Computed values

Task: estimate the PBEsol result for wurtzite zinc telluride (at 3 GPa).
Answer: electron band mass 0.10 m_0
When ZnTe (F-43m) at ambient pressure is measured, the electron mass is 0.12 m_e (weighted average over directions).

Q: What does PBEsol give for Sr2PBr [R-3m]?
A: The electron band mass is 0.43 m_0.

Task: estimate the LDA result for rock-salt silver chloride [No. 225] (at 4 GPa).
Answer: electron band mass 0.25 m_0
Experimentally, AgCl (Fm-3m) at ambient pressure has an electron mass of 0.302 m_e.

Q: What does PBE+D3(BJ) give for rhombohedral magnesium metasilicate (MgSiO3) [No. 167]?
A: The electron band mass is 0.37 m_0.

Q: What does GLLB-SC give for rhombohedral magnesium germanium nitride (MgGeN2) [No. 166]?
A: The electron band mass is 0.46 m_0.

Task: estimate the r2SCAN result for antiperovskite K3OI (at 2 GPa).
Answer: electron band mass 0.35 m_0

Task: estimate the LDA result for trigonal ordered Cd0.5Zn0.5Te [No. 156] (on the lattice of HgZnTe2).
Answer: electron band mass 0.07 m_0

Q: What does PBEsol+D3 give for LaOCl [P4/nmm] (at 3 GPa)?
A: The electron band mass is 0.63 m_0.

Task: estimate the PBEsol result for Cs3KH4 [Pm-3m].
Answer: electron band mass 0.51 m_0

Task: estimate the LAK result for wurtzite AlP [P63mc].
Answer: electron band mass 0.34 m_0

Q: What does LDA give for tetragonal AlB2N3 [No. 119] (+1% biaxial strain in the (100) plane, other dimensions held)?
A: The electron band mass is 0.43 m_0.

Task: estimate the PBEsol result for tetragonal Ga2AlSb3 [No. 119].
Answer: electron band mass 0.03 m_0